Calculated properties

Calculations on Fe2Ni3Pd intermetallic (P4/mmm) with EAM (force field) (remark: doubtful: it relaxed to a cell whose proportions differ from the given one's by over 8%) yield an elastic stiffness c44 of 99.40 GPa, a VRH Poisson's ratio of 0.394, an isotropic aggregate VP of 4.452 km s⁻¹, an aggregate shear-wave velocity VS of 1.859 km s⁻¹ and a Debye characteristic temperature from elastic data of 274.3 K.

With MACE-MPA-0 (machine-learned potential), we obtain for Hg4MgS4Se (R3m) an elastic stiffness c44 of 13.15 GPa, a VRH Poisson's ratio of 0.352, an isotropic aggregate VP of 3.289 km s⁻¹, an aggregate shear-wave velocity VS of 1.572 km s⁻¹ and a Debye characteristic temperature from elastic data of 175.1 K.

With PET-MAD-S 1.6+D3(BJ) (machine-learned potential), we obtain for LuHAt2 (P6_3/mmc) an elastic stiffness c44 of 10.12 GPa and a VRH Poisson's ratio of 0.249.

With PET-MAD-S 1.6 (machine-learned potential), we obtain for MoRh2Al3 intermetallic (P4/mmm) an elastic stiffness c44 of 118.6 GPa and a VRH Poisson's ratio of 0.307.

Calculations on zinc tungsten fluoride (ZnWF6) (P312) with DFT-PBEsol yield an elastic stiffness c44 of 37.48 GPa, a VRH Poisson's ratio of 0.317, an isotropic aggregate VP of 3.825 km s⁻¹, an aggregate shear-wave velocity VS of 1.981 km s⁻¹ and a Debye characteristic temperature from elastic data of 284.2 K.

Calculations on NbMnGa (I4mm) with PET-OMat-S (machine-learned potential) yield an elastic stiffness c44 of 49.58 GPa, a VRH Poisson's ratio of 0.338, an isotropic aggregate VP of 4.686 km s⁻¹, an aggregate shear-wave velocity VS of 2.317 km s⁻¹ and a Debye characteristic temperature from elastic data of 315.2 K.

Calculations on TaCo2Cu (P4/mmm) with EAM (force field) (remark: doubtful: it relaxed to a cell whose proportions differ from the given one's by over 8%) yield an elastic stiffness c44 of 111.7 GPa, a VRH Poisson's ratio of 0.341, an isotropic aggregate VP of 5.065 km s⁻¹, an aggregate shear-wave velocity VS of 2.487 km s⁻¹ and a Debye characteristic temperature from elastic data of 359.4 K.

With PET-OMat-S (machine-learned potential), we obtain for zirconium palladium aluminum germanide (Zr3PdAl3Ge2) (P-62m) an elastic stiffness c44 of 70.62 GPa, a VRH Poisson's ratio of 0.404, an isotropic aggregate VP of 4.801 km s⁻¹, an aggregate shear-wave velocity VS of 1.929 km s⁻¹ and a Debye characteristic temperature from elastic data of 249.5 K.

Calculations on xenotime YPO4 (I4_1/amd) with DFT-r2SCAN yield an elastic stiffness c44 of 78.28 GPa, a VRH Poisson's ratio of 0.306, an isotropic aggregate VP of 7.501 km s⁻¹, an aggregate shear-wave velocity VS of 3.967 km s⁻¹ and a Debye characteristic temperature from elastic data of 577.7 K.

Calculations on W4Ru intermetallic (I4/mmm) with MACE-MPA-0 (machine-learned potential) yield an elastic stiffness c44 of 119.3 GPa, a VRH Poisson's ratio of 0.356, an isotropic aggregate VP of 4.855 km s⁻¹, an aggregate shear-wave velocity VS of 2.296 km s⁻¹ and a Debye characteristic temperature from elastic data of 308.5 K.

Calculations on Te (P3_121) (under 2 GPa pressure) with DFT-PBEsol yield an elastic stiffness c44 of 58.37 GPa, a VRH Poisson's ratio of 0.257, an isotropic aggregate VP of 3.597 km s⁻¹, an aggregate shear-wave velocity VS of 2.058 km s⁻¹ and a Debye characteristic temperature from elastic data of 217.9 K. When Te (P3221) at ambient pressure is measured, the transverse speed of sound is 1.41 km/s (polycrystal, 98% dense, ultrasonic pulse-echo). When Te (hexagonal, P3121) at ambient pressure is measured, the Poisson's ratio is 0.33 and the longitudinal speed of sound is 2.61 km/s (293 K). When Te (trigonal, P3121) at ambient pressure is measured, the C44 is 30.94 GPa (single crystal, 298 K) and the Debye temperature is 153 K.

With PET-OMAD-S (machine-learned potential), we obtain for MgAuCu2 (I-4m2) an elastic stiffness c44 of 62.44 GPa and a VRH Poisson's ratio of 0.355.